GAM gives Ba2SrIrO6 (space group Fm-3m) a net magnetization of 0.3 Bohr magnetons per atom.
DFT-PBEsol gives Hg3Zn4Te7 (space group #160) ((0001) in-plane biaxial strain of -4.5%) an average volume per atom of 29 Å³/atom.
DFT-PBEsol predicts that BaMgSbH (space group #129) has an elastic stiffness constant C13 of 25.38 GPa, an elastic stiffness constant C33 of 33.27 GPa, an elastic stiffness constant C44 of 33.09 GPa, a polycrystalline Poisson's ratio ν (Hill average) of 0.217, a polycrystalline longitudinal sound velocity of 3.713 km s⁻¹ and a vt (polycrystal) of 2.233 km s⁻¹.
PET-MAD-S 1.6 (machine-learned potential) gives RbZn2I5 (space group #5) an average volume per atom of 41 Å³/atom.
r2SCAN+SOC predicts that Nb2Mo5 (space group #139) has a mean density of states in a window of roughly ±0.2 eV centred on EF of 0.506 states/eV per atom.
DFT-PBEsol gives CrV2MoO6 (space group #146) a calculated electronic band gap of 0.0 eV.
G0W0+BSE predicts that ordered SrZr0.5Ti0.5O3 (space group #123) (cell parameters taken from Ca2ZrTiO6) has a refractive index at 589 nm including excitonic effects of 2.244.
DFT-PBEsol predicts that Ca3Au2Zn2Sb4 (space group #164) has a formation energy of -0.6 eV atom⁻¹.
DFT-r2SCAN gives Ti3Re8Al (space group #156) ((0001) in-plane biaxial strain of +3%) (remark: doubtful: the average over energy may be far from the value at the Fermi level itself, and can even change the other way) a mean density of states in a window of roughly ±0.4 eV centred on EF of 0.785 states/eV per atom.
MACE-MPA-0 (machine-learned potential) gives Fe2PtNi9 (space group #65) a formation energy of -0.1 eV atom⁻¹.
optB88-vdW predicts that CsLuCdSe3 (space group Cmcm) has a calculated minimum vertical band gap of 2.006 eV.
r2SCAN+rVV10 gives Hf2SnV2Te10 (space group #164) a formation energy of -0.6 eV atom⁻¹.
DFT-PBEsol predicts that zinc-blende ZnS has an average volume per atom of 19 Å³/atom. As measured, it has a volume of 19.09 Å³/atom (diffraction).
HSE06+D3(BJ) gives ordered Hf0.8Zr0.2S2 (space group #12) a calculated electronic band gap of 1.8 eV.
HSEsol gives GeBi2S2Te2 (space group #44) (at 4 gigapascals) a calculated electronic band gap of 0.0 eV.
SevenNet-l3i5 (machine-learned potential) predicts that V2Ni7 (space group #12) has an average volume per atom of 11 Å³/atom.